Computed values

Within PBEsol, a neutral vacant N site (VN) in Zr2N (zirconium nitride) (No. 136) (24 atoms/cell) is found to have an average outward displacement of the defect's nearest neighbors of 0.049 Å and a maximum host-atom displacement of 0.087 Å.
InGa2Al3As5P (No. 8) was studied in PET-OMat-S (machine-learned potential), where its volume equals 24.1 Å3/atom.
Within LDA, H8AsPF2 (No. 8) (remark: doubtful: it includes the strain energy of another functional's geometry) is found to have a formation energy referenced to the P63mc phases of H4PF and H4AsF of 0.263 meV atom⁻¹.
La2Al2I (lanthanum aluminum iodide) (No. 194) was studied in PBE, where its density of electronic states g(E) within roughly 0.4 eV on either side of the Fermi level equals 0.459 states/eV per atom.
B4Sb3As (No. 215) was studied in LDA, where its volume equals 16.4 Å3/atom.
Within LDA, GaAl2 intermetallic (No. 15) is found to have a density of electronic states g(E) within roughly 0.4 eV on either side of the Fermi level of 0.412 states/eV per atom.
IrCuAl2 (Cmme) was studied in r2SCAN, where its density of electronic states g(E) within roughly 0.4 eV on either side of the Fermi level equals 0.068 states/eV per atom.
Ga3AlSb4 (gallium aluminum antimonide) (No. 156) was studied in PBEsol (remark: doubtful: the gap is so narrow that the bands may be crossed or inverted), where its calculated band gap equals 0.14 eV.
Within r2SCAN, a nanosheet of CdGeSe2 (No. 160) (2 layers thick) (remark: doubtful) is found to have a work function φ of 6.16 eV.
Within PBE, MnSn2 (I4/mcm) is found to have a density of electronic states g(E) within roughly 0.4 eV on either side of the Fermi level of 0.620 states/eV per atom, a spin polarisation in the vicinity of the Fermi level of -25.48 % and a largest atomic spin magnetic moment of 2.349 Bohr magnetons. As measured, it has an ordered moment of 2.33 μB (tetragonal, for Mn, 4.2 K).
MgCd2ZnS4 (P3m1) was studied in MACE-MPA-0 (machine-learned potential), where its volume equals 24.0 Å3/atom.
Within PET-OMat-S+D3(BJ) (machine-learned potential), the (11-20) surface of Cs2O (R-3m) (10.7 Å film) is found to have a surface energy per unit area of 0.28 J m⁻².
Within HSE06@PBE, baddeleyite-type NbNO (P21/c) is found to have a calculated band gap of 3.05 eV. As measured, NbNO (P21/c) has a band gap of 2.1 eV (film).
Sn2Si4C3Ge3 (No. 8) was studied in r²SCAN+D3(BJ), where its calculated band gap equals 0.00 eV.
Within PBEsol+U, BaCaHfTiO6 (No. 82) (remark: doubtful: it includes the strain energy of another functional's geometry) is found to have a formation energy referenced to the I-42m phases of BaCaTi2O6 and BaCaHf2O6 of 2.651 meV atom⁻¹.
Within HSE06@PBE, GeSiO4 (C2221) is found to have a calculated band gap of 6.32 eV.